r2SCAN run on SrLaLiSSe2 (Cmcm, no. 63) finished: static dielectric constant = 15
PBEsol run on Mg2SeTe (R-3m), -1.6% biaxial strain in the (0001) plane finished: energy relative to the unstrained cell = 4.961 meV/atom, mean in-plane stress, positive in tension = -1.982 GPa
HSE06+D3(BJ) run on NbOClBr2 (C2, no. 5) finished: volume = 25 Å³/atom
LDA run on Sc2GaAl (Fm-3m, no. 225) finished: volume = 18 Å³/atom
PET-OMat-S (machine-learned potential) run on Zn2OSe (I-42d, no. 122) finished: volume = 17 Å³/atom
HSE12s+SOC run on BaIr2Cu (R3m, no. 160) finished: density of states within about 0.2 eV of the Fermi level = 0.770 states/eV per atom, mean Fermi velocity = 2.886 10⁵ m/s
PBEsol run on Li2InAlS4 (I-4, no. 82) finished: elastic constant C33 = 59.87 GPa, elastic constant C44 = 28.79 GPa, highest zone-centre vibration of the computed cell = 429.8 cm⁻¹, Poisson's ratio (Hill average) = 0.312, longitudinal speed of sound in a polycrystal = 4.920 km/s, transverse speed of sound in a polycrystal = 2.572 km/s
r2SCAN run on PbGeSi4 (Imm2, no. 44) (remark: doubtful: the gap is so narrow that the bands may be inverted) finished: hole mass (harmonic mean over directions) = 0.125 m_e
r2SCAN run on MgHgSn2P4 (I-4, no. 82) finished: volume = 25 Å³/atom
HSE06 run on scheelite-type lutetium orthovanadate finished: computed band gap = 4.3 eV [expt.: LuVO4 (I41/amd): band gap 3.76 eV (optical absorption)]
PET-MAD-S 1.6+D3(BJ) (machine-learned potential) run on MgZrTeO6 (P312, no. 149), +2% biaxial strain in the (11-20) plane (remark: without LO-TO splitting) finished: highest zone-center phonon = 672 cm-1
r2SCAN run on IrRu3 (P6_3/mmc, no. 194) finished: volume = 14 Å³/atom